When Ca4Pt [Pm-3m] is calculated with r2SCAN, the volume is 36.3 Å3/atom.
When SrSc2O4 [Ama2] ((010) in-plane biaxial strain of +0.5%) is calculated with r²SCAN+SOC, the volume is 17.1 Å3/atom.
We ran PET-OMAD-S (machine-learned potential) on ordered Mg2Ta0.5Nb0.5N3 [Cm] and found that its volume is 13.1 Å3/atom.
When Rb2PdOSe [Imm2] is calculated with r2SCAN, the volume is 24.1 Å3/atom.
We ran PET-OMat-S (machine-learned potential) on RbScS2 [P6_3/mmc] and found that its volume is 24.6 Å3/atom. Measurements on RbScS2 (R-3m) find a volume of 23.98 Å³/atom (293 K, diffraction).
We ran r2SCAN on HgSnS2 [R-3m] and found that its volume is 22.6 Å3/atom.
When SrMnIrP2 [I-4m2] is calculated with PET-OMat-S (machine-learned potential), the volume is 18.1 Å3/atom.
We ran MACE-MPA-0 (machine-learned potential) on CsLiMgTe2 [C2/m] and found that its volume is 35.8 Å3/atom.
We ran HSE06 on Ba2IrZnN [P4/mmm] (-2% uniaxial strain along [110]) and found that its volume is 25.2 Å3/atom.
We ran HSE12 on HfNb5Pd2 [Immm] and found that its volume is 17.4 Å3/atom.
We ran r2SCAN on HfZr2PbO8 [I-42m] and found that its volume is 11.7 Å3/atom.
We ran PET-OMat-S (machine-learned potential) on RbCrF6 [R-3] and found that its volume is 16.7 Å3/atom.
We ran LDA on ZrRh3B [Pm-3m] and found that its volume is 13.5 Å3/atom.
When BaBi2O4 [R-3m] is calculated with rVV10, the volume is 18.4 Å3/atom.
When Li2Ag2TiSe4 [C222] is calculated with rMS-RPBEl, the volume is 27.6 Å3/atom.
When ordered Ge0.25Si0.75 [P-6m2] ((0001) in-plane biaxial strain of -1%) is calculated with r2SCAN, the volume is 20.3 Å3/atom.
We ran HISS on Mo2Si3C5 [R3m] (-1% axial strain in the [0001] direction) and found that its volume is 11.0 Å3/atom.
We ran PBEsol on NbRu2Fe [I4/mmm] and found that its volume is 14.2 Å3/atom.
We ran PBEsol on KO [P6_3/mmc] and found that its volume is 17.6 Å3/atom. Experimentally, KO (Cmce) has a volume of 19.10 Å³/atom (diffraction).
We ran PBEsol on PtAg2CuAl4 [P3m1] and found that its volume is 15.7 Å3/atom.
When HfSnS4 [P3m1] ((0001) in-plane biaxial strain of -1.5%) is calculated with rev-vdW-DF2, the volume is 22.4 Å3/atom.
We ran HSE06 on Nb2N [P4_2/mnm] and found that its volume is 13.4 Å3/atom.
When WRh4 [I4/m] is calculated with PBEsol, the volume is 13.9 Å3/atom.
When Sc2SeP [R-3m] is calculated with MACE-MPA-0 (machine-learned potential), the volume is 19.6 Å3/atom.